* CuMn2InS4 [I-42m]: r2SCAN+rVV10 maximum spin magnetic moment on a single atom 4.221 μ_B
* CdI2-type VI2, [1-100] axis strained uniaxially by +1.5%: DFT-LDA (remark: without LO-TO splitting) top zone-centre optical mode 207 cm⁻¹
* orthorhombic Ga4Pt2AlSr [#38], lattice parameters set to SrMgPt2Ga4 values: OFR2 mean density of states in a window of roughly ±0.2 eV centred on EF 0.378 states/eV per atom
* orthorhombic ordered Ba0.5Sr0.5Al2S2Se2 [#21], 4 GPa: DFT (PBEsol) lowest zone-center optical phonon frequency (negative if imaginary) 27.21 cm⁻¹, direction-averaged optical dielectric constant 5.561, directionally averaged long-wavelength refractive index 2.358
* Sc4Au4Sn3Ge [P-43m]: DFT (r2SCAN) formation energy from the elements -0.84 eV atom⁻¹
* rhombohedral ordered Ca2NCl0.5I0.5 [#166], (11-20) biaxial strain, ε = +1.2%: r2SCAN+D4 theoretical minimum direct band gap 2.771 eV
* tetragonal ZnMn2Sc3 [#123]: DFT-LDA mean density of states in a window of roughly ±0.2 eV centred on EF 1.168 states/eV per atom, spin polarization ratio near the Fermi energy -58.13 %, maximum spin magnetic moment on a single atom 1.719 μ_B
* RbTlIn2Cl4 [P2/m]: hybrid DFT (HSE06) theoretical VBM–CBM gap 2.91 eV
* trigonal AuCuTe2 [#156]: DFT (r2SCAN) phonon resistivity ρph perpendicular to c at T = 300 K 37.05 micro-ohm cm, phonon contribution to the c-axis resistivity at 300 K 47.17 micro-ohm cm, electron-phonon coupling parameter 0.763, conduction-electron mean free path at 300 K 3.516 nm
* monoclinic La3NOS2 [#12]: SevenNet-l3i5+D3(BJ) (machine-learned potential) compression modulus 62 GPa
* In2Bi2Se5 [P-3m1]: rVV10 lowest zone-center optical phonon frequency (negative if imaginary) -33.13 cm⁻¹
* In2B2PSb3 [P3m1]: PET-MAD-S 1.6 (machine-learned potential) G_VRH 32.37 GPa, polycrystalline Young's modulus (Hill) 83.15 GPa, C11 99.99 GPa, C12 34.01 GPa, C13 41.36 GPa, C33 161.0 GPa
* WAlS4 [Cmmm]: MACE-MPA-0 (machine-learned potential) formation energy from the elements -0.56 eV atom⁻¹
* monoclinic Bi2AuAgO4 [#12]: DFT (r2SCAN) volume per atom 18.1 Å³ per atom
* orthorhombic Nb2CrCN2 [#71], (010) biaxial strain, ε = +3%: rev-vdW-DF2 total magnetic moment per atom 0.00 μB per atom
* monoclinic Ga2Fr2P2O [#12]: r2SCAN+D3(BJ) volume per atom 25.5 Å³ per atom
* orthorhombic BiInOTe [#67], 1.5 GPa: DFT (PBEsol) theoretical VBM–CBM gap 0.00 eV
* hexagonal SnTi2 [#194], (0001) biaxial strain, ε = -1.5%: DFT-LDA mean density of states in a window of roughly ±0.2 eV centred on EF 0.577 states/eV per atom, strain energy 9.573 meV/atom, mean in-plane stress σ∥ (positive = tensile) -5.471 GPa
* monoclinic ordered Sr0.5Ba0.5O2 [#12]: DFT (PBEsol) static relative permittivity 15.8
* BaYAu2 [P4/mmm]: AM05 formation energy from the elements -0.71 eV atom⁻¹
* CdAl2S4 [R-3m], on the lattice of MgAl2S4: vdW-DF3-opt2 (remark: without LO-TO splitting) top zone-centre optical mode 579 cm⁻¹; vs experimental value: CdAl2S4 (I-4): highest zone-centre phonon = 447 cm⁻¹ (at room temperature, by Raman scattering, on a single crystal)
* rhombohedral ZrVCN [#160]: PBEsol+DMFT largest persistent d-electron local moment in the paramagnet 0.303 μ_B, largest unscreened (instantaneous) d-shell local moment 1.792 μ_B, quasiparticle mass enhancement factor m*/mb 1.325
* monoclinic Al6GaSb3As4 [#12]: DFT (r2SCAN) mean density of states in a window of roughly ±0.4 eV centred on EF 0.329 states/eV per atom, G_VRH 32.79 GPa, polycrystalline Young's modulus (Hill) 85.36 GPa, Poisson's ratio (Hill) 0.302, polycrystalline P-wave velocity 4.730 km s⁻¹, transverse elastic wave velocity in the polycrystal 2.520 km s⁻¹
* cubic V [#223]: DFT-LDA volume per atom 12.8 Å³ per atom; vs experimental value: V (Im-3m): volume = 13.82 Å³/atom (diffraction)